Calculated properties

PbZrO3 (Amm2) by SevenNet-l3i5 (machine-learned potential) => volume per atom 15.2 Å^3/atom [experiment: volume = 14.36 Å³/atom (diffraction)]
germanium monoselenide (GeSe), 2D sheet by HSE06 => calculated lowest direct band-gap energy E_dir 3.241 eV
PtCu3 (Pm-3m) by PET-OMAD-S (machine-learned potential) => arithmetic mean of the Voigt and Reuss shear moduli 59.75 GPa, Hill-averaged Young's modulus 161.8 GPa, elastic stiffness coefficient c11 226.7 GPa, elastic stiffness coefficient c12 163.6 GPa, elastic stiffness coefficient c44 91.42 GPa, Poisson's ratio from the Hill-averaged bulk and shear moduli 0.354
Ta2NbN3 (Imm2) by PET-OMat-S (machine-learned potential) => volume per atom 11.0 Å^3/atom
La2YTaO7 (Cmmm) by revTPSS => calculated lowest direct band-gap energy E_dir 3.444 eV
Ga4PAsSb2 (Ama2) by PBE (remark: doubtful: it includes the strain energy of another functional's geometry) => enthalpy of formation -0.21 eV atom⁻¹
Ba3SrNb2O9 (P-3m1), ε_[0001] = -2%, uniaxial by PBEsol => volume per atom 15.3 Å^3/atom [experiment: unstrained Ba3SrNb2O9 (P63/mmc): volume = 16.33 Å³/atom (diffraction)]
Sc2InN3 (P-3m1) by PBEsol => enthalpy of formation -1.32 eV atom⁻¹
Sb (Im-3m) by SevenNet-l3i5 (machine-learned potential) => energy relative to the R-3m phase 263.4 meV/atom
Na2ZnSiSe4 (P-3m1) by PBE+D3(BJ) => volume per atom 24.2 Å^3/atom
zincblende gallium(III) arsenide (F-43m), biaxially strained by -1.5% in the (001) plane by Tersoff (force field) => volume per atom 22.2 Å^3/atom [experiment: unstrained GaAs (F-43m): volume = 22.59 Å³/atom (diffraction)]
ordered Sr0.5Ca0.5Al2Si2 (P2/m) by PBE => shortest Al–neighbor distance in the first coordination shell 2.508 Å, maximum distance from Al to its first-shell neighbors 2.603 Å